DFT results

A (110)-cut slab of CdGeAs2 (thickness ≈ 8 Å, indices referred to the ordered cell, Bi substituted for the outermost As) was studied in PBE+D3, where its ionization potential equals 4.29 eV.
Within PBE, a neutral Ga-on-In antisite (site 3 of 3) in In3Ga2AlP6 (P3m1) (supercell of 36 atoms) is found to have an average outward displacement of the defect's nearest neighbors of -0.139 Å and a displacement d_max of the most displaced host atom of 0.173 Å.
In the lab, NiSi (Pnma) shows a formation enthalpy of -89.6 kJ/mol, or -0.464 eV/atom (298 K). Within LDA, ε-FeSi-type NiSi (remark: doubtful: it includes the strain energy of another functional's geometry) is found to have a ΔEf of -0.49 eV atom⁻¹.
Measurements on GaAs0.5P0.5 (alloy, F-43m) find a band gap of 2.0 eV (300 K). Within PBE, CuAu-ordered GaAs0.5P0.5 (P-4m2) is found to have a theoretical VBM–CBM gap of 1.12 eV.
A K-for-Ba substitution in fluorite-type BaCl2 (12.5% K doping) was studied in WC (remark: doubtful), where its total magnetization of the cell equals 0.025 μB and its maximum site-projected spin moment equals 0.002 μB.
Within PBEsol, Al3As2Sb (I-4m2) is found to have a unit cell dimension a of 4.135 Å and a lattice parameter c of 17.50 Å.
An atomically thin sheet of GaS (P63mc) (layer count 1) was studied in PBE+D3(BJ), where its cleaving energy equals 0.29 J/m².
Within SCAN, Cs4Bi3Cl3 (Cm) (remark: doubtful) is found to have a N(E) within ~0.4 eV of EF of 0.552 states/eV per atom.
A S-for-C substitution (next to 6 Hf) in Hf2Ta3C5 (C2/m) (on 1 of 15 sublattice sites) was studied in PBEsol, where its substitution energy E_sub equals -0.05 eV.
CdSnO3(100) (C2/m) (11.6 Å slab) was studied in HSE06@PBE, where its electron affinity (EA) equals 6.09 eV.
A neutral Sb-on-As antisite in ordered Fe2Sb0.5As0.5 (P4mm) (supercell size: 24 atoms, reference: pure elements) was studied in MACE-MPA-0 (machine-learned potential), where its defect formation energy equals 0.10 eV.
Within PBE, a neutral N vacancy (next to 1 Al and 3 Sc) in ScAl2N3 (P3m1) (supercell size: 24 atoms, reference: pure elements) (remark: doubtful: it includes the strain energy of another functional's geometry) is found to have a defect formation energy of 4.15 eV.
Co3NiB2 (Fmm2) was studied in PBE, where its unit cell dimension a equals 4.197 Å, its b-axis lattice constant equals 7.059 Å, its lattice parameter c equals 7.026 Å, its ρ_calc equals 8.203 g/cm^3, its ⟨dNN⟩ equals 2.120 Å and its shortest interatomic contact equals 2.099 Å.
Mg2CdPr (Fm-3m) was studied in PBE, where its elastic modulus C44 equals 21.92 GPa, its maximum site-projected spin moment equals 2.138 μB, its excess enthalpy over a mechanical mixture of Fm-3m Mg3Pr and Fm-3m Cd3Pr equals -24.88 meV atom⁻¹, its isotropic Poisson ratio (VRH) equals 0.290, its isotropic aggregate VP equals 3.445 km s⁻¹ and its shear sound speed (polycrystalline) equals 1.873 km s⁻¹.
Sn3GeS6Se2 (P1) was studied in r2SCAN+D3(BJ) (remark: doubtful), where its hole effective mass (harmonic mean over directions) equals 0.705 m_e.
Within PBE, PbCdSSe(11-20) (R3m) (4.0 Å slab) is found to have a theoretical minimum vertical band gap of 2.192 eV.
GaAl2PAs2(010) (Imm2) (12.0 Å slab) was studied in HSE06@PBE, where its theoretical VBM–CBM gap equals 1.80 eV.
A S-for-I substitution in a sheet of LuTlPI (25% S doping) was studied in HSE06, where its theoretical widest gap in the density of states around EF equals 2.579 eV and its theoretical HOMO-LUMO energy gap ΔEHL equals 0.000 eV.
Experiment gives the (110) surface of AlSb (F-43m) an ionisation energy of 5.22 eV (single crystal, (110) face, 2e+17 carriers per cm³, 300 K, p-type, photoemission threshold). Within HSE06, the (110) surface of AlSb (F-43m) (6.5 Å film) is found to have an ionization potential of 5.25 eV.
BaSrGa3Al(11-20) (P3m1) (6.6 Å slab) was studied in LDA (remark: doubtful: it includes the strain energy of another functional's geometry), where its specific surface energy equals 1.07 J/m².
CSi3(11-20) (P3m1) (5.1 Å slab) was studied in MEAM (force field), where its specific surface energy equals 1.91 J/m².
LaGdY10 (Cm) was studied in r2SCAN, where its magnetic moment equals 1.19 μB/atom.
Cl substituting for Se (site 2 of 4) in Cd3Hg3S2Se4 (P3m1) (1 in 12) was studied in r2SCAN, where its substitution energy E_sub equals -0.21 eV.
B2SbAs (P-4m2) was studied in LDA, where its average volume per atom equals 15.3 Å^3/atom.
Ta2NbAl9 (C2/m) was studied in PET-OMat-S (machine-learned potential), where its bulk modulus B0 equals 128 GPa.
Within PET-OMat-S (machine-learned potential), Al2NP (P3m1) is found to have an average volume per atom of 15.3 Å^3/atom.
Within PBE, a sheet of Ga2SeS (R3m) (1 layer) is found to have an electron band mass of 0.20 m_e.
A neutral N vacancy (next to 5 Nb and 1 Ta) in ordered Ta0.25Nb0.75N (Imm2) (supercell of 32 atoms) was studied in PBEsol, where its N(E) within ~0.4 eV of EF equals 0.321 states/eV per atom.
In experiments on Sn2S3 (Pnma), the volume is 23.28 Å³/atom (diffraction). Within PET-OMat-S (machine-learned potential), ottemannite Sn2S3 (Pnma) is found to have an average volume per atom of 25.4 Å^3/atom.
Pb substituting for Sb (5-fold site) in SrCu2Sb2 (Cmme) (1 in 12) was studied in PBEsol, where its substitution energy E_sub equals 1.05 eV.
3R-CuInO2 was studied in revPBE+D3, where its theoretical widest gap in the density of states around EF equals 0.280 eV and its theoretical HOMO-LUMO energy gap ΔEHL equals 0.280 eV.
Within HSE06@PBE, a (0001) film of Al2O3 (about 11 Å thick) is found to have a theoretical minimum vertical band gap of 6.565 eV.